hybrid DFT (HSE06) predicts that a neutral Te antisite on the Zn site in ordered Cd0.5Zn0.5Te [P3m1] (36 atoms per supercell) has a theoretical widest gap in the density of states around E_F of 1.439 eV and a theoretical energy gap between occupied and unoccupied states of 1.439 eV.
DFT-PBEsol predicts that the (100) surface of Na2LiPSe4 [I-4] (10.7 Å film) has an EA of 3.93 eV.
DFT (r2SCAN) predicts that In substituting for Cu in Pt7Cu [Fm-3m] (1 in 4) has a unit-cell parameter a of 7.841 angstrom, an avg. dopant–NN distance (12 neighbors) of 2.817 angstrom and a ΔV_atom/V_atom of 1.365 %.
DFT (r2SCAN) gives neutral H in an interstitial position in P2 Ru1 Sc6 [P31m] (27-atom supercell, elemental reference states) a ΔE_f of -0.76 eV.
DFT-PBEsol gives TaCoNi2 [I-4m2] (remark: without LO-TO splitting) a highest-frequency Γ mode without LO–TO splitting of 243 cm-1.
BEEF-vdW predicts that C substituting for N in U2N2Te [I4/mmm] (1 in 10) has a density of states N(E) averaged over approximately E_F ± 0.4 eV of 1.329 states/eV per atom, a near-E_F spin polarization of 96.92 %, a total spin moment m_s of the cell of 19 μ_B and a maximum spin magnetic moment on a single atom of 1.934 μ_B.
DFT-PBEsol gives a neutral missing Pt atom (site 1 of 3) in Au1 La2 Pt4 Sn3 [P-4m2] (30 atoms per supercell) an average outward displacement of the defect's nearest neighbors of -0.354 angstrom and a greatest distance moved by any host atom of 0.361 angstrom.
r²SCAN+SOC gives Ga2 La1 Pd1 Si1 [Imm2] a density of states N(E) averaged over approximately E_F ± 0.2 eV of 0.243 states/eV per atom.
mBEEF predicts that S4 V1 W1 [Cm] has a density of states N(E) averaged over approximately E_F ± 0.2 eV of 0.429 states/eV per atom.
DFT (r2SCAN) predicts that a neutral missing Pd atom in Ge1 Pd1 Pt2 [Fmmm] (32-atom supercell, elemental reference states) has a ΔE_f of 0.97 eV.
hybrid DFT (HSE06) gives a neutral missing Pd atom (14-fold site) in Pd2 Zn1 Zr3 [P4mm] (24-atom supercell, elemental reference states) (remark: doubtful: it includes the strain energy of another functional's geometry) a ΔE_f of 2.38 eV.
hybrid DFT (HSE06) gives V substituting for Ag in orthorhombic AgCNS [Pnnm] (1 in 8) (remark: doubtful) a theoretical widest gap in the density of states around E_F of 1.495 eV. Experiment gives AgCNS (C2/c) a band gap of 3.4 eV (powder, nanostructure, diffuse reflectance).